Calculated properties

When RhIn$_3$ (space group #136) is calculated with DFT-r2SCAN, the formation energy is -0.39 eV atom⁻¹.
We ran DFT-PBE on TaCo$_3$ (space group #166) and found that its formation energy is -0.24 eV atom⁻¹.
When YSi (space group #62) is calculated with DFT-r2SCAN, the formation energy is -0.90 eV atom⁻¹. In experiments on YSi (Cmcm), the formation enthalpy is -135 kJ/mol (298 K).
We ran DFT-r2SCAN on ScMnBe4 (space group Cmmm) and found that its formation energy is -0.12 eV atom⁻¹.
We ran r2SCAN+U on RbFePdF$_6$ (space group #129) and found that its formation energy is -2.35 eV atom⁻¹.
We ran DFT-r2SCAN on NaZn4Sb3 (space group P63/mmc) and found that its formation energy is -0.19 eV atom⁻¹.
We ran DFT-PBE on TmTa3O6 (space group P-62m) and found that its formation energy is -2.72 eV atom⁻¹.
When Co2FeGa (space group Pm-3m) is calculated with DFT-PBE, the formation energy is -0.19 eV atom⁻¹. Experiment gives Co2FeGa (Fm-3m) a formation enthalpy of -103.2 kJ/mol, or -0.2674 eV/atom (powder, 298 K, high-temperature direct synthesis calorimetry).
When La$_2$O$_2$F (space group #129) is calculated with r2SCAN+rVV10, the formation energy is -3.75 eV atom⁻¹.
We ran r2SCAN+rVV10 on Ba(OH)$_2$·H$_2$O (space group #26) and found that its formation energy is -1.65 eV atom⁻¹. Measurements on Ba(OH)2(H2O) (phase not stated) find a formation enthalpy of -1.621 eV/atom (298 K).
When GdMg (space group #123) is calculated with DFT-r2SCAN, the formation energy is -0.10 eV atom⁻¹.
We ran r2SCAN+rVV10 on cubic BiF6NaRb2 (space group Fm-3m) and found that its formation energy is -2.88 eV atom⁻¹.
When Rh$_2$TeBr$_5$ (space group #12) is calculated with r2SCAN+D4, the formation energy is -0.53 eV atom⁻¹.
We ran DFT-r2SCAN on Sr2TiVO6 (space group Fm-3m) and found that its formation energy is -3.23 eV atom⁻¹.
When RbBa$_2$F$_5$ (space group #160) is calculated with DFT-HSE06, the formation energy is -3.66 eV atom⁻¹.
We ran DFT-r2SCAN on Tm$_4$O$_5$Te (space group #164) and found that its formation energy is -3.54 eV atom⁻¹.
We ran DFT-PBE on NdOs$_4$B$_4$ (space group #86) and found that its formation energy is -0.37 eV atom⁻¹.
We ran rev-vdW-DF2 on KCuThSe$_3$ (space group #63) and found that its formation energy is -1.34 eV atom⁻¹.
We ran DFT-r2SCAN on Lu$_2$ZrSbO$_4$ (space group #123) and found that its formation energy is -3.17 eV atom⁻¹.
We ran DFT-PBE on TlSr$_2$I$_5$ (space group #9) and found that its formation energy is -1.44 eV atom⁻¹.
When UIrGe (space group #62) is calculated with DFT-r2SCAN, the formation energy is -0.76 eV atom⁻¹.
We ran r2SCAN+rVV10 on BaSrI3 (space group Cm) and found that its formation energy is -1.81 eV atom⁻¹.
When ZrIBr (space group #166) is calculated with DFT-PBE, the formation energy is -1.07 eV atom⁻¹.
When HgIBr (space group #19) is calculated with r2SCAN+rVV10, the formation energy is -0.43 eV atom⁻¹.
When Pb$_3$O$_2$(TeO$_3$) (space group #36) is calculated with DFT-PBE, the formation energy is -1.07 eV atom⁻¹.
We ran DFT-r2SCAN on RbC2N3 (space group R3) (no spin) and found that its formation energy is -0.20 eV atom⁻¹.
When Mn2O3 (space group C2/c) is calculated with r2SCAN+U+rVV10, the formation energy is -1.93 eV atom⁻¹. Experimentally, Mn2O3 (Mn2O3 type, Ia-3) has a formation enthalpy of -232.1 kcal/mol (298 K).
When Y$_2$Fe$_8$Co$_9$ (space group #166) is calculated with DFT-r2SCAN, the formation energy is -0.11 eV atom⁻¹.
When NbXeBr$_5$ (space group #2) is calculated with r2SCAN+rVV10, the formation energy is -0.88 eV atom⁻¹.
When Fe$_3$Se$_4$ (space group #121) is calculated with DFT-r2SCAN, the formation energy is -0.33 eV atom⁻¹. Experimentally, Fe3Se4 (C2/m) has a formation enthalpy of -235 kJ/mol (powder, 298.15 K, assessed thermochemical data).
We ran r2SCAN+U on KTiCl2F2 (space group Cmmm) and found that its formation energy is -2.83 eV atom⁻¹.
When Sr$_2$HgF$_6$ (space group #189) is calculated with r2SCAN+rVV10, the formation energy is -3.39 eV atom⁻¹.